Within DFT-r2SCAN, Cs2Li2RhO4 (space group Immm) (+1% biaxial strain in the (001) plane) is found to have a lattice parameter a of 3.550 Å, a length of lattice vector b of 6.302 Å, a lattice parameter c of 13.23 Å, a ρ_calc of 5.011 g/cm3, a mean distance to the closest neighbouring atom of 2.178 Å and a shortest Cs–neighbor distance in the first coordination shell of 3.154 Å.

Within r2SCAN+D3(BJ), C6H16Cu2N2O12 (space group #2) (remark: doubtful: two programs disagree under rVV10) is found to have a lattice parameter a of 6.766 Å and a lattice parameter c of 7.844 Å.

Fe2P2O7 (space group #14) was studied in DFT-PBEsol, where its lattice parameter a equals 7.087 Å, its length of lattice vector b equals 8.222 Å, its lattice parameter c equals 9.265 Å, its ρ_calc equals 3.878 g/cm3, its mean distance to the closest neighbouring atom equals 1.623 Å and its β angle of the conventional unit cell equals 115.0 °.

AuAsS (space group #29) was studied in HSE06+D3, where its lattice parameter a equals 8.032 Å, its length of lattice vector b equals 5.801 Å, its lattice parameter c equals 5.642 Å, its ρ_calc equals 7.680 g/cm3, its mean distance to the closest neighbouring atom equals 2.308 Å and its shortest As–neighbor distance in the first coordination shell equals 2.254 Å.

Within DFT-PBEsol, Mg2MnN3 (space group #2) (-1% uniaxial strain parallel to [001]) is found to have a lattice parameter a of 5.174 Å, a length of lattice vector b of 5.315 Å, a lattice parameter c of 5.842 Å, a ρ_calc of 3.460 g/cm3, a mean distance to the closest neighbouring atom of 1.843 Å and a shortest N–neighbor distance in the first coordination shell of 1.678 Å.

ScRh4In3 (space group #47) (+3% uniaxial strain parallel to [010]) was studied in DFT-r2SCAN, where its lattice parameter a equals 3.297 Å, its length of lattice vector b equals 4.559 Å, its lattice parameter c equals 8.861 Å, its ρ_calc equals 9.986 g/cm3, its mean distance to the closest neighbouring atom equals 2.753 Å and its shortest Rh–neighbor distance in the first coordination shell equals 2.744 Å.

Ti2Ta5 (space group #166) was studied in DFT-r2SCAN, where its lattice parameter a equals 4.651 Å, its lattice parameter c equals 19.96 Å, its ρ_calc equals 13.33 g/cm3, its mean distance to the closest neighbouring atom equals 2.817 Å, its shortest Ti–neighbor distance in the first coordination shell equals 2.795 Å and its maximum distance from Ti to its first-shell neighbors equals 2.873 Å.

Sc3S4 (space group C2/m) (-0.75% biaxial strain in the (010) plane) was studied in DFT-r2SCAN, where its lattice parameter a equals 12.13 Å, its length of lattice vector b equals 3.698 Å, its lattice parameter c equals 6.360 Å, its ρ_calc equals 3.123 g/cm3, its mean distance to the closest neighbouring atom equals 2.552 Å and its shortest Sc–neighbor distance in the first coordination shell equals 2.530 Å.

Cu4Ag2PdIn3Sn2 (space group Pm) (+2% uniaxial strain along [001]) was studied in DFT-r2SCAN, where its lattice parameter a equals 7.569 Å, its length of lattice vector b equals 4.330 Å, its lattice parameter c equals 14.56 Å, its ρ_calc equals 8.199 g/cm3, its mean distance to the closest neighbouring atom equals 2.599 Å and its shortest Sn–neighbor distance in the first coordination shell equals 2.545 Å.

Ni2Se (space group #63) (-1% uniaxial strain parallel to [001]) was studied in r2SCAN+rVV10, where its lattice parameter a equals 3.530 Å, its length of lattice vector b equals 14.55 Å, its lattice parameter c equals 3.546 Å, its ρ_calc equals 7.160 g/cm3, its mean distance to the closest neighbouring atom equals 2.290 Å and its shortest Ni–neighbor distance in the first coordination shell equals 2.283 Å.

TiCr2AlC2 (space group P63/mmc) was studied in DFT-PBEsol, where its lattice parameter a equals 2.882 Å, its lattice parameter c equals 17.68 Å, its ρ_calc equals 5.300 g/cm3, its mean distance to the closest neighbouring atom equals 2.096 Å, its shortest C–neighbor distance in the first coordination shell equals 1.944 Å and its maximum distance from C to its first-shell neighbors equals 2.126 Å. Experiment gives TiCr2AlC2 (P63/mmc) a = 2.926, c = 17.867 Å (295 K, powder X-ray diffraction) and a density of 5.04 g/cm³ (ceramic).

Mg2CuGaSe4 (space group I-4) (at 6 GPa) was studied in DFT-HSE06, where its lattice parameter a equals 5.626 Å, its lattice parameter c equals 11.20 Å, its ρ_calc equals 4.663 g/cm3 and its mean distance to the closest neighbouring atom equals 2.402 Å.

Within DFT-PBEsol, Dy2CuGa (space group #123) (-2.25% uniaxial strain parallel to [001]) (remark: not the ground state) is found to have a lattice parameter a of 3.481 Å, a lattice parameter c of 6.897 Å, a ρ_calc of 9.107 g/cm3, a mean distance to the closest neighbouring atom of 2.988 Å, a shortest Cu–neighbor distance in the first coordination shell of 2.970 Å and a maximum distance from Cu to its first-shell neighbors of 2.970 Å.

Within DFT-HSE06, Mg2V3O8 (space group #12) is found to have a lattice parameter a of 10.56 Å, a length of lattice vector b of 5.706 Å, a lattice parameter c of 4.772 Å, a ρ_calc of 4.112 g/cm3, a mean distance to the closest neighbouring atom of 1.864 Å and a β angle of the conventional unit cell of 112.3 °.

BaGa (space group #2) was studied in DFT-r2SCAN, where its lattice parameter a equals 6.360 Å, its length of lattice vector b equals 6.670 Å, its lattice parameter c equals 7.024 Å, its ρ_calc equals 5.135 g/cm3 and its mean distance to the closest neighbouring atom equals 3.002 Å.

Within DFT-PBEsol, ε-Fe (magnetic ordering: UUD) is found to have a lattice parameter a of 2.428 Å, a lattice parameter c of 3.836 Å, a ρ_calc of 9.470 g/cm3 and a mean distance to the closest neighbouring atom of 2.376 Å. In the lab, Fe (α, bcc, Im-3m) shows a density of 7.87 g/cm³ (298 K).

Within DFT-PBEsol, BaCuTiH6 (space group #216) (-0.5% uniaxial strain parallel to [111]) is found to have a lattice parameter a of 7.550 Å, a ρ_calc of 3.933 g/cm3, a mean distance to the closest neighbouring atom of 1.936 Å, a shortest H–neighbor distance in the first coordination shell of 1.830 Å, a maximum distance from H to its first-shell neighbors of 1.954 Å and an average transverse strain of 0.202 %.

Within DFT-r2SCAN, MgAu2Ga (space group P63/mmc) (+1% biaxial strain in the (11-20) plane) is found to have a lattice parameter a of 4.401 Å, a lattice parameter c of 8.786 Å, a ρ_calc of 11.11 g/cm3, a mean distance to the closest neighbouring atom of 2.702 Å, a shortest Ga–neighbor distance in the first coordination shell of 2.641 Å and a maximum distance from Ga to its first-shell neighbors of 2.672 Å. As measured, unstrained MgAu2Ga (P63/mmc) has a = 4.402, c = 8.54 Å (297 K, diffraction).

Within DFT-r2SCAN, RuRh4Ni5 (space group #156) is found to have a lattice parameter a of 2.634 Å, a lattice parameter c of 20.63 Å, a ρ_calc of 10.80 g/cm3, a mean distance to the closest neighbouring atom of 2.527 Å, a shortest Ru–neighbor distance in the first coordination shell of 2.519 Å and a maximum distance from Ru to its first-shell neighbors of 2.640 Å.

Ge4SeTe3 (space group Pmc21) (-1.5% biaxial strain in the (001) plane) was studied in r2SCAN+rVV10, where its lattice parameter a equals 8.127 Å, its length of lattice vector b equals 4.185 Å, its lattice parameter c equals 11.99 Å, its ρ_calc equals 6.127 g/cm3, its mean distance to the closest neighbouring atom equals 2.695 Å and its shortest Se–neighbor distance in the first coordination shell equals 2.560 Å.

Within DFT-PBEsol, SmAsO4 (space group #88) (+1.6% (001) biaxial strain) is found to have a lattice parameter a of 5.162 Å, a lattice parameter c of 11.14 Å, a ρ_calc of 6.472 g/cm3, a mean distance to the closest neighbouring atom of 1.831 Å and an out-of-plane strain ε⊥ for the (001) orientation of -1.414 %.

Within DFT-r2SCAN, Zr6CN5 (space group #12) is found to have a lattice parameter a of 5.644 Å, a length of lattice vector b of 9.779 Å, a lattice parameter c of 5.649 Å, a ρ_calc of 7.112 g/cm3, a mean distance to the closest neighbouring atom of 2.287 Å and a β angle of the conventional unit cell of 109.5 °.

CoAu2AgIn (space group #156) was studied in DFT-PBEsol, where its lattice parameter a equals 4.329 Å, its lattice parameter c equals 5.518 Å, its ρ_calc equals 12.53 g/cm3 and its mean distance to the closest neighbouring atom equals 2.648 Å.

cubic KMnCl3 (-3% (111) biaxial strain) was studied in DFT-HSE06, where its lattice parameter a equals 4.987 Å, its ρ_calc equals 2.689 g/cm3, its mean distance to the closest neighbouring atom equals 2.686 Å, its shortest Cl–neighbor distance in the first coordination shell equals 2.493 Å, its maximum distance from Cl to its first-shell neighbors equals 2.493 Å and its out-of-plane strain ε⊥ for the (111) orientation equals 2.706 %. Experimentally, unstrained KMnCl3 (tetragonal perovskite) has a density of 2.67 g/cm³ (flotation in toluene).

H3CdSI3 (space group #1) was studied in rev-vdW-DF2, where its lattice parameter a equals 4.626 Å, its length of lattice vector b equals 7.003 Å, its lattice parameter c equals 7.185 Å, its ρ_calc equals 3.825 g/cm3 and its mean distance to the closest neighbouring atom equals 2.025 Å.

Within DFT-r2SCAN, La2NiSnO6 (space group #123) is found to have a lattice parameter a of 3.975 Å, a lattice parameter c of 8.075 Å, a ρ_calc of 7.173 g/cm3, a mean distance to the closest neighbouring atom of 2.125 Å, a shortest La–neighbor distance in the first coordination shell of 2.645 Å and a maximum distance from La to its first-shell neighbors of 3.034 Å.

Within DFT-r2SCAN, Ni5GeSi (space group P4/mmm) is found to have a lattice parameter a of 3.620 Å, a lattice parameter c of 6.134 Å, a ρ_calc of 8.143 g/cm3 and a mean distance to the closest neighbouring atom of 2.327 Å.

Ba3CaAg4Se2Te2F4 (space group #107) (+0.8% (001) biaxial strain) was studied in DFT-HSE06, where its lattice parameter a equals 6.253 Å, its lattice parameter c equals 18.94 Å, its ρ_calc equals 6.156 g/cm3, its mean distance to the closest neighbouring atom equals 2.636 Å, its shortest Ag–neighbor distance in the first coordination shell equals 2.775 Å and its maximum distance from Ag to its first-shell neighbors equals 3.184 Å.

Within DFT-HSE06, InGa3Al4N8 (space group #156) (+0.75% uniaxial strain parallel to [0001]) is found to have a lattice parameter a of 3.174 Å, a lattice parameter c of 20.88 Å, a ρ_calc of 4.958 g/cm3, a mean distance to the closest neighbouring atom of 1.919 Å, a shortest Al–neighbor distance in the first coordination shell of 1.874 Å and a maximum distance from Al to its first-shell neighbors of 1.923 Å.

TiRu5Al4 (space group #123) (at 10 GPa) was studied in DFT-r2SCAN, where its lattice parameter a equals 2.969 Å, its lattice parameter c equals 14.73 Å, its ρ_calc equals 8.456 g/cm3, its mean distance to the closest neighbouring atom equals 2.560 Å, its shortest Ti–neighbor distance in the first coordination shell equals 2.585 Å and its maximum distance from Ti to its first-shell neighbors equals 2.585 Å.

PtB (space group #166) was studied in r2SCAN+rVV10, where its lattice parameter a equals 3.067 Å, its lattice parameter c equals 17.03 Å, its ρ_calc equals 14.79 g/cm3 and its mean distance to the closest neighbouring atom equals 2.071 Å. In the lab, PtB (P63/mmc) shows a density of 17.253 g/cm³ (X-ray).

Mg3HgZn4Te8 (space group P3m1) was studied in DFT-HSE06, where its lattice parameter a equals 4.454 Å, its lattice parameter c equals 29.36 Å, its ρ_calc equals 5.121 g/cm3 and its mean distance to the closest neighbouring atom equals 2.706 Å.